Calculated properties

hybrid DFT (HSE06) predicts that tau-MnAl (remark: doubtful) has a K0 of 71 GPa.
DFT-PBEsol predicts that TaMnGa (No. 107) has a K0 of 169 GPa.
PET-OMAD-S (machine-learned potential) gives CuSiP2 (No. 122) a K0 of 100 GPa.
DFT (r2SCAN) gives CoPd2 (No. 63) a K0 of 174 GPa.
DFT (r2SCAN) gives Zr6CuSn (Pm-3) a K0 of 104 GPa.
DFT-PBEsol predicts that MnAl6Pb2 (No. 189) has a K0 of 64 GPa.
rev-vdW-DF2 predicts that Se2I (C2/m) has a K0 of 21 GPa.
vdW-DF2 gives Sr3MnO (No. 221) a K0 of 34 GPa.
DFT (r2SCAN) gives Y2PbC (No. 194) (on the lattice of Y2SnC) a K0 of 88 GPa.
DFT-PBEsol predicts that CsHAs2MoO9 (No. 14) has a K0 of 16 GPa.
SevenNet-l3i5 (machine-learned potential) predicts that Cu3Au-type Ni3Pt has a K0 of 212 GPa.
DFT-PBEsol predicts that LiIrNiGa (F-43m) (on the lattice of MgIrNiGa) has a K0 of 104 GPa.
DFT (r2SCAN) gives BaFeSeO6 (No. 149) a K0 of 115 GPa.
PET-MAD-S 1.6 (machine-learned potential) gives CsAsF4 (No. 5) a K0 of 18 GPa.
DFT-PBEsol predicts that VGeO4 (No. 59) has a K0 of 238 GPa.
PET-OMAD-S (machine-learned potential) predicts that LaZnAl2Ga (No. 107) has a K0 of 72 GPa.
DFT-PBEsol gives YTiMoIr2 (No. 119) a K0 of 181 GPa.
PET-OMat-S (machine-learned potential) predicts that NaCoC4O4 (No. 119) has a K0 of 17 GPa.
DFT-PBEsol gives Hg3PbTe4 (No. 215) a K0 of 37 GPa.
SevenNet-0 (machine-learned potential) gives La3CuTiS7 (No. 173) a K0 of 52 GPa.
HSE06+D3 predicts that CdSe (No. 166) has a K0 of 25 GPa. When CdSe (wurtzite, P63mc) is measured, the bulk modulus is 53 GPa.
DFT (r2SCAN) gives Fe5BGe2 (No. 140) a K0 of 139 GPa.
SevenNet-0 (machine-learned potential) gives Ti2Ru2Co2ZnAl (No. 115) a K0 of 202 GPa.
PET-OMAD-S (machine-learned potential) predicts that Lu4PAsSb2 (P2/m) has a K0 of 60 GPa.